DFT results

AgCsMgS₂ (Cmme, orthorhombic)
functional: HSE06
computed bandgap: 3.39 eV

HgMg₃Te₄ (P-43m, cubic)
functional: r2SCANh
computed bandgap: 2.04 eV

BaN₂Zr (P4/nmm, tetragonal)
functional: sX-LDA
computed bandgap: 1.73 eV
experimental value: band gap = 1.97 eV (polycrystal, optical absorption edge)

AlBr₄Cl₂Lu (C2, monoclinic)
functional: r2SCAN+D3(BJ)-ATM+SOC
computed bandgap: 4.32 eV